Calculations on Ba2WO5 in Pnma with DSH yield a computed widest gap near the Fermi level of 5.440 eV and a computed gap between filled and empty levels of 5.440 eV. As measured, it has a band gap of 3.9 eV (powder, UV-vis diffuse reflectance).

With r2SCAN+SOC, we obtain for Ti2PdGe2 in P4/mbm a formation energy of -0.64 eV per atom.